We ran HSE06 on ClLuMoO4 (P-1) and found that its theoretical energy band gap is 4.3 eV.
When Sc5Pt4Si6 (Immm) is calculated with r²SCAN, the theoretical energy band gap is 0.0 eV.
When BBi16FO39S7 (P1) (nonmagnetic calculation) is calculated with HSE06, the theoretical energy band gap is 3.8 eV.
When barium iridium oxide (Ba4Ir2O9) (P321) is calculated with r²SCAN, the theoretical energy band gap is 0.1 eV.
When Ba2CaO6Se (Fm-3m) is calculated with r²SCAN, the theoretical energy band gap is 3.0 eV.
When strontium lanthanum iron oxide (Sr2LaFe2O7) (I4/mmm) is calculated with r²SCAN+U, the theoretical energy band gap is 0.0 eV.
In the lab, Ca2PbO4 (Pbam) shows an optical gap of 2.94 eV (from a Tauc plot, at an unstated temperature, by diffuse reflectance, on a powder). We ran GW (G₀W₀@r²SCAN) on Ca2PbO4 (Pbam) (start: r²SCAN) and found that its theoretical energy band gap is 3.1 eV.
We ran r²SCAN on hafnium tin oxide (HfSn9O20) (C2/m) and found that its theoretical energy band gap is 2.1 eV.
We ran r²SCANh on As2BeC (I-42d) and found that its theoretical energy band gap is 1.7 eV.
When lutetium zirconium oxide (Lu2ZrO5) (Cmcm) is calculated with DD-r²SCANH with spin-orbit coupling, the theoretical energy band gap is 6.9 eV.
When ytterbium(II) bromide (Pbca) is calculated with DD-RSH-CAM with spin-orbit coupling, the theoretical energy band gap is 6.4 eV.
In experiments on YbMn2Sb2 (P-3m1), the band gap is 0.4 eV (single crystal, thermal activation of resistance). When ytterbium manganese antimonide (YbMn2Sb2) (P-3m1) is calculated with r²SCAN, the theoretical energy band gap is 0.0 eV.